* monoclinic Ni3Si4 in C2/m, #12: r2SCAN average volume per atom 12.5 Å3/atom
* monoclinic Yb2Si2O7 in C2/m, #12: r2SCAN average volume per atom 12.7 Å3/atom; vs expt.: volume 12.62 Å³/atom (diffraction)
* monoclinic Li3MgAg6 in P21/m, #11: r2SCAN average volume per atom 16.4 Å3/atom
* Ni3P-type Ta3Ge: r2SCAN average volume per atom 17.2 Å3/atom
* tetragonal PbBe35(CN2)36 in I-42m, #121: r2SCAN average volume per atom 9.7 Å3/atom
* triclinic Ca16Zr15MoO48 in P-1, #2: r²SCAN0 average volume per atom 12.7 Å3/atom
* tetragonal Hf2Ni2Sn in P42/mnm, #136: r2SCAN average volume per atom 16.6 Å3/atom
* tetragonal AgAlSnS4 in P4322, #95: r²SCANh average volume per atom 20.6 Å3/atom
* orthorhombic Ag3Au2Sn in Fddd, #70: r2SCAN average volume per atom 18.3 Å3/atom
* orthorhombic BaGdCuSe3 in Cmcm, #63: r²SCAN+rVV10 average volume per atom 25.9 Å3/atom; vs expt.: volume 25.84 Å³/atom (153 K, diffraction)
* cubic BaTiO3: r2SCAN average volume per atom 12.7 Å3/atom; vs expt.: volume 12.86 Å³/atom (diffraction)
* rhombohedral Be2PH in R-3m, #166: HSE06 average volume per atom 12.0 Å3/atom
* rhombohedral Mg2RuZn3 in R-3m, #166: r2SCAN average volume per atom 15.7 Å3/atom
* FeRh5Al4 in P4/mmm: r2SCAN average volume per atom 13.2 Å3/atom
* orthorhombic ZrBi in Cmcm, #63: LDA average volume per atom 23.9 Å3/atom; vs expt.: volume 24.80 Å³/atom (293 K, diffraction)
* TiSnO4 in P-421m: r²SCAN+rVV10 average volume per atom 11.2 Å3/atom